DFT results

Lu2GaScS6 [P-6m2] | MACE-MPA-0 (machine-learned potential) (remark: without LO-TO splitting) | highest-frequency Γ mode without LO–TO splitting: 366 cm-1
argutite (GeO2), (001)-plane biaxial strain: -2% | PBE (remark: without LO-TO splitting) | highest-frequency Γ mode without LO–TO splitting: 822 cm-1 [experiment: unstrained GeO2 (rutile, P42/mnm): highest zone-centre phonon 870 cm⁻¹ (single crystal, nonpolarized backscattering Raman)]